* hexagonal BaSe3Ti, (21-30) slab: r2SCAN+rVV10 work function 4.8 eV
* orthorhombic B2FeW2 (space group Immm), (112) slab: r²SCAN work function 4.9 eV
* kotulskite (PdTe), (10-10) slab: r²SCAN work function 4.9 eV
* monoclinic AgLi3Mg8 (space group C2/m), (40-1) slab: r²SCAN work function 3.8 eV
* orthorhombic AlGe3Y2 (space group Pnma), (101) slab: PBEsol work function 3.4 eV
* VMo2O6 (space group P42/mnm), (211) surface: r²SCAN work function 5.0 eV
* YPd3Se4 (space group Pm-3n), (211) surface: r²SCAN work function 5.0 eV
* A15 GaMo3, (100) slab: r²SCAN work function 4.3 eV
* LaAgIn5 (space group P4/mmm), (111) surface: r2SCAN+rVV10 work function 3.9 eV
* Ba3CrSe5 (space group P63/mcm), (10-10) surface: r²SCAN work function 2.0 eV
* monoclinic HfN4Ti5 (space group C2/m), (11-2) slab: r²SCAN work function 3.2 eV
* BaPtZn2 (space group Cmcm), (041) surface: r²SCAN work function 3.0 eV
* tetragonal Al2Hf3 (space group P4_2/mnm), (201) slab: r²SCAN work function 3.9 eV
* orthorhombic Al2B2Mn3 (space group Cmmm), (101) slab: r²SCAN work function 4.7 eV
* tetragonal CoFe4Si (space group P4/mmm), (110) slab: r²SCAN work function 4.8 eV
* alpha-Ta, (211) slab: r²SCAN work function 3.9 eV; vs experiment: work function = 4.45 eV ((211) face)